Simulation summary

According to r2SCAN+SOC, the (001) surface plane of orthorhombic ScPdGa intermetallic (Pnma, No. 62) (11.2-Å-thick slab) has an electronic DOS in a window of about ±0.2 eV centered on the Fermi energy of 0.738 states/eV per atom.
According to DFT (r2SCAN), a (110) film of La4Sc (about 8 Å thick ({100} on the underlying cubic axes), with Lu for the outermost La) has an electronic DOS in a window of about ±0.2 eV centered on the Fermi energy of 2.097 states/eV per atom.
According to TASK, the (110) surface plane of tetragonal Zr$_2$Ta$_3$C$_5$ (zirconium tantalum carbide) (I4/mmm, No. 139) (9.1-Å-thick slab) has an electronic DOS in a window of about ±0.2 eV centered on the Fermi energy of 0.202 states/eV per atom.
At the vdW-DF-C09 level, the (001) surface of PtPd3Ag2 (P21/m) (8.4 Å film) shows an electronic DOS in a window of about ±0.2 eV centered on the Fermi energy of 1.159 states/eV per atom.
According to BEEF-vdW, the (0001) surface plane of rhombohedral Cu$_2$Sn$_3$ intermetallic (R-3c, No. 167) (5.2-Å-thick slab) has an electronic DOS in a window of about ±0.2 eV centered on the Fermi energy of 0.465 states/eV per atom.
At the hybrid DFT (HSE06) level, rhombohedral LaRu$_2$NiGa$_4$ intermetallic (R-3m, No. 166) shows an electronic DOS in a window of about ±0.2 eV centered on the Fermi energy of 0.418 states/eV per atom.
According to HSEsol+SOC, the (100) surface plane of tetragonal BaAu$_3$Si (barium gold silicide) (I4mm, No. 107) (7.0-Å-thick slab) has an electronic DOS in a window of about ±0.2 eV centered on the Fermi energy of 0.323 states/eV per atom.
At the DFT (LDA) level, a freestanding sheet of monoclinic TaNi$_2$Te$_3$ (tantalum nickel telluride) (P2$_1$/m, No. 11) (1 layer thick) shows an electronic DOS in a window of about ±0.2 eV centered on the Fermi energy of 0.475 states/eV per atom.
According to DFT-PBEsol, a (001)-oriented slab of VPd intermetallic (about 12 Å thick, with nickel in place of the outermost palladium) has an electronic DOS in a window of about ±0.2 eV centered on the Fermi energy of 1.266 states/eV per atom.
At the DFT (LDA) level, rock-salt chromium(III) nitride (Fm-3m, No. 225) (remark: not the ground state) shows an electronic DOS in a window of about ±0.2 eV centered on the Fermi energy of 1.365 states/eV per atom, an avg. Fermi velocity v$_F$ of 2.124 10⁵ m/s, a DOS spin polarization near E$_F$ of 64.66 % and a largest on-site spin moment of 2.065 μ_B. In the lab, it shows an ordered moment of 2.4 μB (for Cr, in the orthorhombic phase below the Néel point, by neutron diffraction).
At the DFT (r2SCAN) level, tetragonal iron diindium tetrasulfide (FeIn$_2$S$_4$) (I-42m, No. 121) shows an electronic DOS in a window of about ±0.2 eV centered on the Fermi energy of 0.076 states/eV per atom, a DOS spin polarization near E$_F$ of -100 % and a largest on-site spin moment of 3.338 μ_B.
According to MS-B86bl, yttrium hypocarbide electride (R-3m, No. 166) has an electronic DOS in a window of about ±0.2 eV centered on the Fermi energy of 0.807 states/eV per atom and an avg. Fermi velocity v$_F$ of 2.116 10⁵ m/s.
At the DFT (r2SCAN) level, the (11-20) surface plane of trigonal Au$_5$CuSn$_6$ intermetallic (P-31m, No. 162) (7.4-Å-thick slab) (remark: doubtful) shows an electronic DOS in a window of about ±0.2 eV centered on the Fermi energy of 0.552 states/eV per atom.
According to DFT-PBEsol, a (101)-oriented slab of PtAl$_4$Ge (platinum aluminum germanide) (approximately 14 Å thick, indexed in the unit cell of the ordered structure) has an electronic DOS in a window of about ±0.2 eV centered on the Fermi energy of 0.256 states/eV per atom.
At the DFT (r2SCAN) level, the (010) surface plane of orthorhombic Ta$_5$W intermetallic (Cmmm, No. 65) (13.9-Å-thick slab) shows an electronic DOS in a window of about ±0.2 eV centered on the Fermi energy of 1.183 states/eV per atom.
At the N12 level, the (101) surface of Ru4RhAl5 (P4/m) (10.8 Å film) shows an electronic DOS in a window of about ±0.2 eV centered on the Fermi energy of 0.835 states/eV per atom.